Computed values

hafnium tantalum niobium carbide Hf3Ta2NbC6 (C2/m), (001) in-plane biaxial strain of -1% by PBE -> maximum first-shell bond length around hafnium 2.299 Å, relative change in the (001) interplanar spacing 0.630 %
silver gallium tin oxide AgGaSn2O6 (R3) by PBEsol (remark: doubtful) -> electronic density of states near the Fermi level (within about 0.2 eV) 0.050 states/eV per atom
magnesium zinc sulfide MgZn3S4 (P3m1) by PBE (remark: doubtful) -> lowest q = 0 optical phonon frequency ν_opt (minus sign if imaginary) 41.99 cm⁻¹
ZrSi7C8 (P3m1) by PBEsol -> harmonic average of the effective mass of holes over crystal directions 0.890 m0
tin silicide SnSi7 (Pm), (100) biaxial strain, ε∥ = +1.5%, ε⊥ = 0 by PBE (remark: without LO-TO splitting) -> highest phonon wavenumber at q = 0 (without LO–TO splitting) 473 cm⁻¹
lanthanum copper aluminum oxide La4CuAlO8 (C2/m) by r2SCANh -> computed direct band gap 1.244 eV
yttrium scandium gallium nitride YSc4GaN6 (Cmmm) by PET-MAD-S 1.6 (machine-learned potential) -> mean atomic volume 11.7 Å^3/atom
Nb-Co-Al compound NbCo2Al (P4/mmm) by MACE-MPA-0 (machine-learned potential) -> bulk modulus B0 202 GPa
lanthanum copper vanadium oxide La4CuVO8 (Cmmm) by r²SCAN -> magnetic moment per atom 0.15 μ_B/atom
titanium arsenide TiAs (P63/mmc) by PBE -> mean atomic volume 17.5 Å^3/atom
BaTeF6 (Fdd2), +2% strain along [010], no Poisson relaxation by r²SCAN -> strain energy 0.738 meV atom⁻¹, uniaxial stress (tension positive) 1.417 GPa
rubidium potassium chromium oxide Rb3KCr2O5 (C2/c) by r²SCAN -> max. atomic spin moment ms 2.620 μB
alpha-Sn2P2O7 (P21/c), -1.5% biaxial strain in the (001) plane by PBEsol -> cell length a 5.126 Å, unit cell dimension b 9.563 Å, unit-cell parameter c 7.278 Å, mass density 4.207 g/cm³, ⟨dNN⟩ 1.636 Å, minimum distance from O to its nearest neighbors 1.520 Å [experiment: unstrained Sn2P2O7 (amorphous): density = 4.009 g/cm³ (289.6 K, amorphous powder)]
VMoN2 (P4/mmm), at 3 GPa by LDA -> mean atomic volume 9.0 Å^3/atom
NiCo2CuAl2 (P-4m2) by PBEsol -> electronic density of states near the Fermi level (within about 0.4 eV) 1.062 states/eV per atom, spin polarisation in the vicinity of the Fermi level -59.09 %, max. atomic spin moment ms 1.550 μB
tin oxide SnO, 2D form by r²SCAN -> conduction band minimum below the vacuum level 2.31 eV
RuPtCu2Al8 (C222) by PBE -> electronic density of states near the Fermi level (within about 0.4 eV) 0.443 states/eV per atom
barium strontium zirconium oxide Ba2SrZr3O9 (Pmm2) by MACE-MPA-0 (machine-learned potential) -> mean atomic volume 15.2 Å^3/atom
TiVO4 (I-4m2), +1.2% uniaxial strain along [001] by HSE06 -> magnetic moment per atom 0.17 μ_B/atom
tetragonal TiBaO3, (001) biaxial strain, ε∥ = +1.5%, ε⊥ = 0 by PET-OMAD-S (machine-learned potential) -> lowest q = 0 optical phonon frequency ν_opt (minus sign if imaginary) -205.4 cm⁻¹
cuprite-type Ag2O by PBEsol -> elastic tensor component C11 89.37 GPa, elastic tensor component C12 87.19 GPa, elastic tensor component C44 -2.05 GPa
NaLiAl2O4 (C2/m), +2.4% shear strain between [001] and [010] by PBEsol (remark: without LO-TO splitting) -> highest phonon wavenumber at q = 0 (without LO–TO splitting) 689 cm⁻¹
ZnCdSSe (Pmm2), (001) in-plane biaxial strain of -0.8% by PBE -> mean atomic volume 24.6 Å^3/atom
titanium tin nitride Ti5SnN6 (C2/m) by r²SCAN -> mean atomic volume 10.1 Å^3/atom
potassium silver lithium sulfide KAg3Li4S4 (P-43m) by PBEsol -> electron effective mass 0.19 m0
MgSiAs2 (Pna21) by PET-OMAD-S (machine-learned potential) -> formation energy per atom -0.28 eV/atom
InBNP (P3m1) by r2SCAN+rVV10 -> mass density 4.790 g/cm³, ⟨dNN⟩ 2.116 Å, cell length a 2.683 Å, unit-cell parameter c 9.486 Å, average In-site bond length (9 nearest neighbors) 2.778 Å
Ga2SeS (P-6m2), (0001) in-plane biaxial strain of -1% by PBE+D3(BJ) -> mean atomic volume 22.6 Å^3/atom
SnMg2SiO6 (R3), (0001) in-plane biaxial strain of +1.5% by PBEsol+D3(BJ) -> electron effective mass 0.37 m0
CdZnSe2 (P3m1) by HSE06@PBE -> computed direct band gap 1.523 eV [experiment: CdZnSe2 (alloy, F-43m): band gap = 2.1 eV (experimental value quoted from Adachi's 2009 compilation)]
Ga-Sn compound GaSn3 (Fm-3m) by LDA -> electronic density of states near the Fermi level (within about 0.2 eV) 0.628 states/eV per atom
strontium ruthenium niobium oxide Sr2RuNbO6 (P4/mmm), (001) in-plane biaxial strain of +1% by PBE -> mean atomic volume 13.2 Å^3/atom